DFT results

| Compound | Symmetry | System | Functional | Theoretical band-gap energy [eV] | lab value |
|---|---|---|---|---|---|
| SnGe7Si4 | P1 | - | r2SCAN meta-GGA | 0.6 | - |
| Mg2BaAs2 | I4/mmm | - | r2SCAN0 | 2.0 | - |
| ZnSiN2 | R3m | under 5 GPa | vdW-DF2 | 1.3 | - |
| Ba2WO5 | Pnma | - | RS-DDH | 4.9 | band gap 3.9 eV (powder, UV-vis diffuse reflectance) |
| BiSb3S6 | Cm | - | MVS | 1.0 | - |
| BiSc2LiO6 | R3 | - | DFT (PBEsol) | 2.0 | - |
| hcp Cd | - | under 1.5 GPa | HSE06 hybrid DFT | 0.0 | Cd (P63/mmc) at ambient pressure: band gap 0 eV (a metal, no gap) |
| Sc3CdN | Pm-3m | - | r2SCAN+rVV10 | 0.0 | - |
| Ag2ZnGeSe2S2 | C2 | - | B3LYP | 1.5 | - |
| Ba4SSe3 | Pmmm | - | HSE06 hybrid DFT | 2.9 | - |
| AuCl | I4_1/amd | - | DFT (PBEsol) | 1.4 | - |
| CdNi4Sc | F-43m | - | HSE06 hybrid DFT | 0.0 | - |
| ScMgNO | P4/mmm | +2.4% [001] uniaxial strain | DD-RSH-CAM | 2.3 | - |
| InIr2Hf | I4/mmm | - | HSE06 hybrid DFT | 0.0 | - |
| AlCoIrTi | F-43m | - | HSE06 hybrid DFT | 0.0 | - |
| Co5Rh4Ru | P4/mmm | - | HSEsol | 0.0 | - |